Cs<sub>2</sub>PtI<sub>6</sub> (cesium hexaiodoplatinate) [Fm-3m, #225] | DFT-HSE06 | theoretical E<sub>g</sub> 1.15 eV; vs experiment: band gap = 1.3 eV (powder, experimental gap)
KBeAs [Pnma, #62] | DFT-HSE06 | theoretical E<sub>g</sub> 2.25 eV
AgHg<sub>2</sub>GaTe<sub>4</sub> [Pmn2<sub>1</sub>, #31] | HSE06+D3 | theoretical E<sub>g</sub> 0.79 eV
Hg2SiTe4 [I-4] | DFT-HSE06 | theoretical E<sub>g</sub> 1.26 eV
K<sub>2</sub>PtTe<sub>2</sub> [Immm, #71] | DFT-HSE06 | theoretical E<sub>g</sub> 1.52 eV
CdThSe<sub>3</sub> [Cmcm, #63] | DFT-HSE06 | theoretical E<sub>g</sub> 1.64 eV
glaserite-type K<sub>3</sub>TmV<sub>2</sub>O<sub>8</sub> | DFT-HSE06 (remark: 4f levels left out) | theoretical E<sub>g</sub> 4.98 eV
LaAlTeO<sub>6</sub> [P312, #149] | DFT-HSE06 | theoretical E<sub>g</sub> 5.47 eV
KFeSeS [C2] | DFT-HSE06 | theoretical E<sub>g</sub> 2.25 eV
SrMgH<sub>4</sub> [Cmc2<sub>1</sub>, #36] | DFT-HSE06 | theoretical E<sub>g</sub> 3.64 eV
NaDyTi<sub>2</sub>O<sub>6</sub> [Pmc2<sub>1</sub>, #26] | DD-RSH-CAM (remark: 4f levels left out) | theoretical E<sub>g</sub> 5.64 eV
BrF<sub>3</sub> (bromine(III) fluoride) [Cmc2<sub>1</sub>, #36] | DFT-HSE06 | theoretical E<sub>g</sub> 4.07 eV